compound & symmetry & case & theory & remark & result & measured \\
\hline
calcium orthostannate (Ca2SnO4) & Pbam & Ba-on-Ca substitution, substituted fraction x = 1/8 & DD-RSH-CAM & - & calculated largest eigenvalue gap in the neighborhood of the Fermi level 5.787 eV; calculated highest occupied to lowest unoccupied eigenvalue gap 5.787 eV & undoped Ca2SnO4 (Pbam): band gap = 5.05 eV \\
Ta2NbAl2 & - & (100)-oriented film, thickness t ≈ 14 Å (ordered-cell indices), In substitution at the outermost Al sites & PBEsol & - & average nearest-neighbour interatomic distance 2.626 angstrom; thickness excluding van der Waals radii 13.20 angstrom; minimum distance d_min from a substitution site to any atom in the rest of the slab 2.748 angstrom & - \\
TaRuPt4 & F-43m & - & r2SCAN & - & magnetic moment 0.25 μ_B/atom & - \\
cadmium tin phosphide chalcopyrite & - & - & HSE06 & - & lattice parameter a 5.937 angstrom; lattice constant c 11.57 angstrom & a = 5.9, c = 11.513 Å (X-ray diffraction) \\
VNbO4 & P-42_1m & - & r2SCAN & - & density of states within about 0.4 eV of the Fermi energy 0.184 states/eV per atom; electron spin polarization in an energy window around EF 99.47 %; largest local magnetic moment (spin contribution) 1.799 Bohr magnetons & - \\
La6In2Au10Ag3Ga9 & C2 & closely spaced impurity pair & HSE03 & - & density of states within about 0.4 eV of the Fermi energy 0.441 states/eV per atom & - \\
MoGe2 & P6222 & (0001) surface, 13.5 Å film & HSE06 & - & work function Φ 4.08 eV & - \\
Pt4Au4MgAg7 & R3m & - & PBEsol & - & PtAuAg2–PtAuMg2 mixing energy (R-3m endmembers as reference) -27.60 meV atom⁻¹ & - \\
iron metagermanate clinopyroxene & - & - & EV93 & - & largest local magnetic moment (spin contribution) 3.643 Bohr magnetons & - \\
Zn2Sn2PSb3 & C2 & In-on-Sn substitution, substituted fraction x = 1/8 & HSE06 & - & calculated largest eigenvalue gap in the neighborhood of the Fermi level 0.508 eV; calculated highest occupied to lowest unoccupied eigenvalue gap 0.000 eV & - \\
ScPd6Sb & P4/mmm & neutral O interstitial, 32-atom cell, from the pure elements & N12 & doubtful: it includes the strain energy of another functional's geometry & defect formation enthalpy ΔHf 0.09 eV & - \\
Sc4Pt2AuAg & R-3m & (11-20) surface, 9.3 Å film & LDA & - & work function Φ 3.34 eV & - \\
Sr3ZrAl2O9 & P-3m1 & neutral Al vacancy, 45-atom cell & TM & - & density of states within about 0.4 eV of the Fermi energy 0.703 states/eV per atom & - \\
CoNi2 & - & (001) film, about 12 Å thick ({111} on the underlying cubic axes), with Pt for the outermost Ni & PBEsol & - & calculated energy band gap 0.00 eV & - \\
ordered In0.375Ga0.625Se & P3m1 & - & DD-PBE0 & - & calculated largest eigenvalue gap in the neighborhood of the Fermi level 1.327 eV; calculated highest occupied to lowest unoccupied eigenvalue gap 1.327 eV & - \\
Al6P5As & C2 & - & PBEsol & - & static dielectric constant 10.7 & - \\